Simulation summary

formula; symmetry; functional; elastic tensor component C33 [GPa]; elastic tensor component C44 [GPa]; elastic tensor component C66 [GPa]; observed
manganese aluminum oxide spinel; -; vdW-DF3-opt2; 265; 92.0; 92.0; C44 124.9 GPa (single crystal, Brillouin scattering)
niobium tin carbide MAX phase; P63/mmc, No. 194; HSE06; 289; 118; 88.6; -
rock-salt ytterbium monoselenide; -; vdW-DF-cx; 160; 29.9; 29.9; -
alpha-titanium; P63/mmc, No. 194; PBE0; 256; 83.5; 82.7; C33 180.7 GPa (single crystal, 300 K), C44 47 GPa (hexagonal, single crystal, 298 K), C66 35 GPa (hcp)
ErVO4 (erbium orthovanadate); I41/amd, No. 141; BLYP; 286; 44.5; 22.3; C33 313 GPa (Brillouin scattering), C44 50.1 GPa (Brillouin scattering), C66 17.7 GPa (Brillouin scattering)
zinc-blende cuprous bromide; -; OFR2; 65.2; 16.6; 16.6; C44 14.7 GPa
chalcopyrite copper indium diselenide; -; r²SCAN+D4; 82.5; 33.5; 33.0; -
Li2B4O7 (dilithium tetraborate); I41cd, No. 110; vdW-DF-cx; 43.2; 53.0; 52.6; C33 54.2 GPa (single crystal, 298 K), C44 57.3 GPa (tetragonal), C66 46.4 GPa (tetragonal)
half-Heusler ZrCoSb; -; RPBE; 252; 64.8; 64.8; -
rhombohedral Bi; R-3m; BEEF-vdW; 23.5; 9.1; 19.7; C33 38.2 GPa (single crystal, 295 K), C44 10.8 GPa (single crystal), C66 17.65 GPa (trigonal, single crystal)
ZnCr2O4 (zinc chromite); Fd-3m, No. 227; vdW-DF-cx; 258; 68.5; 68.5; -
CdSb (cadmium antimonide); Pbca, No. 61; r²SCANh; 77.0; 16.6; 25.6; -
B2 TmZn; -; optB88-vdW; 96.2; 45.3; 45.3; C44 52.2 GPa (300 K)
LiF (lithium fluoride); -; PBE0; 124; 66.1; 66.1; C44 63.5 GPa (cubic, single crystal, 298 K)
zinc-blende cadmium(II) sulfide; F-43m, No. 216; PBEsol; 74.4; 26.3; 26.3; -
NaCl-type strontia; -; revTPSS; 175; 52.7; 52.7; C44 55.6 GPa (rocksalt)